First-principles data

When Suzuki-type Li6VCl8 is calculated with DFT (PBE), the heat of formation is -1.7 eV/atom.
We ran DFT (PBE) on distrontium silicide in P-62m, #189 and found that its heat of formation is -0.3 eV/atom. Measurements on Sr2Si (Pnma) find a formation enthalpy of -119.1 kJ/mol (powder, 298 K, Knudsen effusion mass spectrometry and weight loss).
When CsVH3 in P63/mmc, #194 is calculated with r2SCAN+rVV10, the heat of formation is -0.4 eV/atom.
We ran r2SCAN meta-GGA on MgPt(CN)2 in I4/mmm, #139 and found that its heat of formation is -0.1 eV/atom.